MgZnGeSe₄ in C2/m was studied in GGA-PBE, where its density equals 4.644 g/cm³, its mean distance to the nearest neighbour equals 2.479 Å, its lattice constant a equals 13.36 Å, its lattice constant b equals 7.451 Å, its lattice constant c equals 6.974 Å and its β of the conventional cell equals 99.97 °.
Cs₂BiPO₄ in C2 was studied in GGA-PBE, where its density equals 4.947 g/cm³, its mean distance to the nearest neighbour equals 2.154 Å, its lattice constant a equals 8.059 Å, its lattice constant c equals 5.619 Å, its β of the conventional cell equals 121.0 ° and its mean distance from the P site to its 4 nearest neighbours equals 1.863 Å.
Within r²SCAN, CdSnAs₂ in R3̄m is found to have a density of 6.928 g/cm³, a mean distance to the nearest neighbour of 2.828 Å, a lattice constant a of 3.997 Å, a lattice constant c of 19.80 Å and a shortest distance from Sn to another atom of 2.819 Å. When CdSnAs2 (chalcopyrite, I-42d) is measured, the density is 5.72 g/cm³.
Pt₄S₂SeTe₅ in P3m1 was studied in rev-vdW-DF2, where its density equals 9.325 g/cm³, its mean distance to the nearest neighbour equals 2.644 Å, its lattice constant a equals 3.746 Å, its lattice constant c equals 22.88 Å and its mean distance from the Pt site to its 6 nearest neighbours equals 2.654 Å.
Within GGA-PBEsol, Sr₂HfZrO₆ in P4/mmm is found to have a density of 6.447 g/cm³, a mean distance to the nearest neighbour of 2.223 Å, a lattice constant a of 5.820 Å, a lattice constant c of 4.114 Å and a mean distance from the Zr site to its 6 nearest neighbours of 2.064 Å.
Within GGA-PBE, CuGaCr₄S₈ in F4̄3m is found to have a density of 3.999 g/cm³, a mean distance to the nearest neighbour of 2.334 Å, a lattice constant a of 9.976 Å and a mean distance from the Ga site to its 4 nearest neighbours of 2.330 Å. Experiment gives it a = 9.907 Å (cubic breathing pyrochlore (A-site ordered spinel), 35 K, powder XRD).
Within LDA, NiW₃ in Fm3̄m is found to have a density of 17.85 g/cm³, a mean distance to the nearest neighbour of 2.642 Å, a lattice constant a of 6.101 Å and a mean distance from the Ni site to its 8 nearest neighbours of 2.642 Å.
Within LDA, NbSi7C8 in P3m1 is found to have a density of 3.761 g/cm³, a mean distance to the nearest neighbour of 1.892 Å, a lattice constant a of 3.089 Å, a lattice constant c of 20.61 Å and a mean distance from the Nb site to its 4 nearest neighbours of 2.055 Å.
Au₄NF in P4̄3m (under an applied pressure of 5 GPa) was studied in GGA-PBEsol, where its density equals 12.86 g/cm³, its longest distance from Au to its first shell of neighbours equals 2.135 Å and its change in volume equals -4.726 %.
HfSnO₄ in R3̄m was studied in GGA-PBEsol, where its density equals 9.242 g/cm³, its mean distance to the nearest neighbour equals 2.176 Å, its lattice constant a equals 3.527 Å, its lattice constant c equals 18.08 Å and its mean distance from the Sn site to its 8 nearest neighbours equals 2.194 Å.
Within GGA-PBE, CsCl-type IrGa is found to have a density of 15.20 g/cm³, a mean distance to the nearest neighbour of 2.649 Å, a lattice constant a of 3.059 Å and a mean distance from the Ir site to its 8 nearest neighbours of 2.649 Å. Measurements on it find a = 3.004 Å (CsCl type).
Within r²SCAN+D3(BJ), AlNbAs₂Cl₂ in P2/m is found to have a density of 4.549 g/cm³, a mean distance to the nearest neighbour of 2.523 Å, a lattice constant a of 6.198 Å, a lattice constant b of 3.018 Å, a lattice constant c of 6.693 Å and a β of the conventional cell of 96.77 °.